crystal, space group, system, experiment, theory, calculated energy band gap [eV]
oldhamite (CaS), -, -, "band gap 4.52 eV (cubic, single crystal, indirect, optical absorption)", HSE06, 3.46
Cd4S2SeTe, Pm, -, -, HSE06@PBE, 1.06
In₂Zn₃S₆, "P3m1, No. 156", +0.75% uniaxial strain along [1-100], "unstrained In2Zn3S6 (P3m1): band gap 2.74 eV (powder, diffuse reflectance)", HSE06, 0.84
Pd3In3Sn2, R3m, -, -, PBE, 0.00
Hf2TeSeS2, -, sheet, -, HSE06@PBE, 1.44
ZnPbSeTe, "P3m1, No. 156", -, -, HSE06, 1.20
Ge₇Sn, "Amm2, No. 38", -, "Ge7Sn (alloy, Fd-3m): band gap 0.44 eV (film, 295 K, micro-photoluminescence peak of the direct band-edge emission)", PBEsol, 0.00
GeSi₃C₆, "Cm, No. 8", -1% biaxial strain in the (001) plane, -, rSCAN, 0.00
Co₄CaSrAs₄, "C2/m, No. 12", -, -, PBE, 0.00
Ni₂SrAs₂, "P4/nmm, No. 129", -, "Ni2SrAs2 (I4/mmm): band gap 0 eV (a metal, no gap)", SCAN, 0.00
InAlN₂, "P3m1, No. 156", on the lattice of AlGaN2, "Al0.5In0.5N (alloy, wurtzite, P63mc): optical gap 2.56 eV (film, sputtered on sapphire, degenerate n-type 10^20-10^21 cm-3, Burstein-Moss shifted)", HSE06, 2.80
GeTi₃O₈, "P312, No. 149", -3% uniaxial strain along [0001], -, r2SCAN, 4.10
SnCs₂I₆, "Fm3̄m, No. 225", -0.5% biaxial strain in the (110) plane, -, PBE, 0.23
GaScN₂, "R3̄m, No. 166", "+1.5% uniaxial strain along [0001], other dimensions held", -, PBEsol, 1.38
ZrHf₃S₅Se₃, "Cm, No. 8", +0.5% biaxial strain in the (100) plane, -, PBE+D3(BJ), 0.48
AlGaInP₃, "Cm, No. 8", "+1% uniaxial strain along [010], other dimensions held", -, PBE0@PBE, 2.87
Zn₂STe, "R3m, No. 160", +0.75% uniaxial strain along [0001], unstrained ZnS0.5Te0.5 (alloy): band gap 2.36 eV, HSE06, 1.21
Ga₄TeSe₂S, "P3m1, No. 156", -, -, PBE0@PBE, 1.70
PtRb₂Cl₄, "P4/mmm, No. 123", "+3% uniaxial strain along [110], other dimensions held", -, PBEsol, 1.95
SnTiPb₂O₆, "P4mm, No. 99", +2% biaxial strain in the (001) plane, -, HSEsol, 3.01
cuprite-type Ag₂O, -, -1.5% biaxial strain in the (001) plane, unstrained Ag2O (Pn-3m): band gap 1.2 eV (300 K), PBEsol, 0.00
CdZnW2O8, P2, "+3% biaxial strain in the (100) plane, other dimensions held", -, PBEsol, 2.85
monoclinic YLiO₂, "P2₁/c, No. 14", -2.4% biaxial strain in the (001) plane, -, HSE06@PBE, 5.85
TaLuO₄, "Pc, No. 7", -, -, HSE06, 5.32
SnSi₉C₂, "Cm, No. 8", -2% uniaxial strain along [010], -, LDA, 0.00
SnGe3Te4, C2/m, -2.4% uniaxial strain along [100], -, LDA, 0.00
Cd₃SSe₂, "I4̄m2, No. 119", -, -, HSE06@PBE, 1.42
Al3As2Sb, P3m1, on the lattice of Ga3As2Sb, -, PBEsol, 0.63
Zr₂PbBaO₆, "Pmm2, No. 25", -, -, HSE06@PBE, 4.82
Zn₅MgO₆, "P3̄m1, No. 164", -1% uniaxial strain along [11-20], -, PBEsol0, 3.44
NiAs-type BaO, -, -, BaO (Fm-3m): band gap 4.2 eV (single crystal), PBEsol, 2.43
Ti₂SrPbO₆, "P4mm, No. 99", +1.5% uniaxial strain along [110], Pb0.5Sr0.5TiO3 (alloy): optical gap 3.55 eV (film), PBE, 1.88